Compound & Symmetry & System & experimental value & Theory & Remark & Result \\
\hline
Al$_{3}$AsSb$_{2}$ & P3m1, No. 156 & -2% equibiaxial strain in (10$\bar{1}$0) & - & GGA-PBEsol & - & lattice constant c 10.21 Å; density 4.180 g/cm³; mean distance to the nearest neighbour 2.539 Å; shortest distance from Sb to its first shell of neighbours 2.608 Å; longest distance from Sb to its first shell of neighbours 2.632 Å; strain normal to the (10-10) plane 1.464 % \\
fluorite titanium dioxide & - & under an applied pressure of 7.5 GPa & TiO2 (anatase, I41/amd) at ambient pressure: smallest direct gap = 3.98 eV (experiment quoted from earlier work) & HSE & - & calculated smallest direct gap 3.349 eV \\
WTiO$_{5}$ & Pmn2$_{1}$, No. 31 & -0.5% equibiaxial strain in (001) & - & GGA-PBE & - & volume 13.5 Å³/atom \\
ordered PbZr$_{0.5}$Ti$_{0.5}$O$_{3}$ & Amm2, No. 38 & - & PbZr0.5Ti0.5O3 (alloy): bulk modulus = 76 GPa (ceramic, sample possibly porous) & MACE-MPA-0 (machine-learned potential) & doubtful: it relaxed to a cell whose proportions differ from the given one's by over 8% & bulk modulus 65 GPa \\
2H-WSe2 & P63/mmc & - & band gap = 1.16 eV (single crystal, indirect, photocurrent spectroscopy) & GW (G0W0 from PBE) & doubtful & calculated band gap 2.03 eV \\
Y$_{2}$Sc$_{3}$N$_{5}$ & C2/m, No. 12 & - & - & MACE-MPA-0 (machine-learned potential) & without LO-TO splitting & highest zone-center phonon frequency 608 cm-1 \\
CoHfSi & F$\bar{4}$3m, No. 216 & -1.5% equibiaxial strain in (110) & - & PET-OMat-S (machine-learned potential) & - & energy relative to the unstrained cell 5.182 meV/atom; mean in-plane stress, positive in tension -3.430 GPa \\
TaHfPb$_{2}$O$_{6}$ & P4/mmm, No. 123 & - & - & GGA-PBEsol & - & lattice constant a 4.079 Å; lattice constant c 8.144 Å; density 10.66 g/cm³; mean distance to the nearest neighbour 2.188 Å; shortest distance from O to its first shell of neighbours 1.988 Å; longest distance from O to its first shell of neighbours 2.084 Å \\
skutterudite NiSb$_{3}$ & - & - & - & GGA-PBEsol & - & density of states within about 0.4 eV of the Fermi level 0.513 states/eV per atom \\
Ti$_{2}$CO$_{2}$ & I$\bar{4}$m2, No. 119 & under an applied pressure of 3 GPa & - & PET-MAD-S 1.6+D3(BJ) (machine-learned potential) & - & volume 11.7 Å³/atom \\
Rb$_{2}$KCs$_{3}$Cl$_{3}$Br$_{3}$ & Cmm2, No. 35 & +3.6% equibiaxial strain in (010) & - & GGA-PBE & - & energy relative to the unstrained cell 5.920 meV/atom; mean in-plane stress, positive in tension 0.701 GPa \\
Sn$_{2}$HfS$_{3}$Se$_{3}$ & - & freestanding sheet & - & HSEsol & doubtful & electron affinity 5.65 eV \\
TaAu$_{3}$S$_{2}$Te$_{2}$ & Cmm2, No. 35 & -0.8% equibiaxial strain in (010) & - & LDA & - & calculated smallest direct gap 1.081 eV \\
In$_{4}$AsN$_{3}$ & P$\bar{4}$3m, No. 215 & - & - & r2SCANh & doubtful: the k-mesh, or the interpolation on it, may be too coarse & calculated band gap 0.24 eV \\
ordered Ga$_{0.5}$Al$_{0.5}$N & P3m1, No. 156 & - & - & LDA & - & mean electron effective mass 0.23 m_e \\
zinc blende ZnSe & F$\bar{4}$3m, No. 216 & - & band gap = 2.58 eV (298 K, direct) & GGA-PBE & - & calculated band gap 1.30 eV \\